Computed values

When YAlO3 (Imma) (+2% biaxial strain in the (001) plane) is calculated with GLLB-SC, the computed energy band gap is 7.96 eV. We ran DFT-PBEsol on GeN2OSi (#9) and found that its minimum distance from O to its nearest neighbors is 1.630 angstrom and its longest center-to-vertex distance in the O coordination polyhedron is 1.768 angstrom. As measured, unstrained O5Ta2 (phase not stated) has a density of 7.93 g/cm³ (298 K). We ran DFT-PBEsol on O5Ta2 (#65) (biaxially strained by +2% in the (100) plane) and found that its a-axis length is 3.793 angstrom, its cell parameter along the b axis is 13.28 angstrom, its lattice parameter c is 3.943 angstrom, its density is 7.390 g/cm3, its average nearest-neighbor distance is 1.950 angstrom and its minimum distance from Ta to its nearest neighbors is 1.916 angstrom. When a sheet of W2MoS5Se is calculated with WC (remark: doubtful), the conduction band minimum below the vacuum level is 4.19 eV. When Mg2O6SiTi (#146) (-2% uniaxial strain parallel to [1-100]) is calculated with RPBE, the hole effective mass mh* harmonically averaged over directions is 1.764 mₑ, the E_strained − E_unstrained is 3.416 meV/atom and the uniaxial normal stress (compression negative) is -5.488 GPa. When PtS3SeSn (#156) (biaxially strained by -2.4% in the (0001) plane, cell otherwise fixed) is calculated with PBE+D3(BJ), the E_strained − E_unstrained is 15.77 meV/atom and the average in-plane normal stress (+ tensile, − compressive) is -5.216 GPa. We ran DFT-r2SCAN on D019 GaTi3 (+0.75% uniaxial strain parallel to [11-20]) and found that its lowest ω_opt(Γ) (< 0 if imaginary) is 140.9 cm^-1. When CaMnBi2 (I-4m2) (+3% uniaxial strain along [100]) is calculated with DFT-PBE (remark: doubtful), the DOS near EF (about ±0.2 eV) is 0.239 states/eV per atom. We ran DFT-PBEsol on TaW (#65) and found that its atomic volume is 16.5 Å^3/atom. We ran RPBE on KLiTi4O8 (F-43m) and found that its DOS near EF (about ±0.4 eV) is 0.372 states/eV per atom. When Y2Mn2N3Cl3 (P-6m2) is calculated with DFT-HSE06, the maximum local spin moment is 4.084 μ_B. In the lab, Cl2Sr (Fm-3m) shows a static permittivity of 9.2 (at 3.75 MHz). We ran DFT-r2SCAN on Cl2Sr (#136) and found that its εs is 6.5. We ran DFT-PBE on Y2ScInN4 (Cccm) and found that its E_f is -1.22 eV atom⁻¹. We ran DFT-PBEsol on ordered W0.5Mo0.5Al5 (#149) (+1% uniaxial strain parallel to [11-20]) and found that its lattice parameter c is 8.816 angstrom, its density is 4.986 g/cm3, its average nearest-neighbor distance is 2.736 angstrom, its minimum distance from Mo to its nearest neighbors is 2.732 angstrom, its longest center-to-vertex distance in the Mo coordination polyhedron is 2.837 angstrom and its mean lateral strain ε_lat is -0.199 %. As measured, Ag (Fm-3m) has a volume of 16.87 Å³/atom (diffraction). We ran DFT (LDA) on face-centered cubic Ag and found that its atomic volume is 16.0 Å^3/atom. We ran MACE-MPA-0 (machine-learned potential) on Co3Fe4Ni (#123) (+0.5% uniaxial strain parallel to [110]) and found that its E_strained − E_unstrained is 0.109 meV/atom and its uniaxial normal stress (compression negative) is 0.585 GPa. We ran DFT-r2SCAN on AuInSe2 (P3m1) and found that its DOS near EF (about ±0.2 eV) is 0.153 states/eV per atom. We ran DFT-PBE on Li2Pd7Pt7 (#8) (biaxially strained by -1.6% in the (010) plane) and found that its atomic volume is 14.8 Å^3/atom. When NaSbSeTe (#160) is calculated with PET-MAD-S 1.6 (machine-learned potential), the E_f is -0.63 eV atom⁻¹. When HfTiZr2O8 (I-42m) (-1.5% uniaxial strain along [001]) is calculated with DFT-r2SCAN, the E_strained − E_unstrained is 2.533 meV/atom and the uniaxial normal stress (compression negative) is -4.691 GPa. When HfPdSe4 (P2/m) is calculated with DFT-PBE, the DOS near EF (about ±0.2 eV) is 0.229 states/eV per atom. We ran PET-OMAD-S (machine-learned potential) on Na2Te4Zn3 (#215) and found that its bulk modulus B0 is 32 GPa. Measurements on GaInO3 (P63/mmc) find a volume of 11.42 Å³/atom (diffraction). We ran PET-OMat-S (machine-learned potential) on GaInO3 (#161) and found that its atomic volume is 11.5 Å^3/atom. When CrTi2HfN4 (Pmmm) (-2% biaxial strain in the (001) plane) is calculated with DFT-PBEsol, the atomic volume is 9.4 Å^3/atom.